{"compound": "Y5SbP4", "space_group": "Immm", "system": "+2.25% shear strain between [010] and [001]", "method": "SevenNet-0 (machine-learned potential)", "remark": "without LO-TO splitting", "highest optical phonon frequency at Γ [cm-1]": 294}
{"compound": "AlGaSb2", "space_group": "P3m1", "method": "DFT (PBEsol)", "remark": "without LO-TO splitting", "highest optical phonon frequency at Γ [cm-1]": 316}
{"compound": "zinc-blende ZnSe", "space_group": "F-43m", "system": "+2.25% uniaxial strain along [110]", "method": "DFT (r2SCAN)", "remark": "without LO-TO splitting", "highest optical phonon frequency at Γ [cm-1]": 204, "experimental value": "unstrained ZnSe (zinc blende, F-43m): highest zone-centre phonon = 205 cm⁻¹ (powder, 300 K, Raman scattering)"}
{"compound": "rock-salt ScSe", "space_group": "Fm-3m", "system": "+1% biaxial strain in the (001) plane", "method": "DFT-LDA", "remark": "without LO-TO splitting", "highest optical phonon frequency at Γ [cm-1]": 261}
{"compound": "Sn6STe5", "space_group": "P-3m1", "system": "-1.5% biaxial strain in the (10-10) plane", "method": "DFT (PBEsol)", "remark": "without LO-TO splitting", "highest optical phonon frequency at Γ [cm-1]": 187}
{"compound": "antiperovskite Mn4N", "space_group": "Pm-3m", "method": "DFT (r2SCAN)", "remark": "without LO-TO splitting", "highest optical phonon frequency at Γ [cm-1]": 568}
{"compound": "powellite (CaMoO4)", "system": "+2% (001) biaxial strain", "method": "DFT (r2SCAN)", "remark": "without LO-TO splitting", "highest optical phonon frequency at Γ [cm-1]": 888, "experimental value": "unstrained CaMoO4 (I41/a): highest zone-centre phonon = 877 cm⁻¹ (Raman spectroscopy)"}
{"compound": "CGeSi6", "space_group": "P3m1", "system": "+1% (0001) biaxial strain", "method": "PET-MAD-S 1.6 (machine-learned potential)", "remark": "without LO-TO splitting", "highest optical phonon frequency at Γ [cm-1]": 663}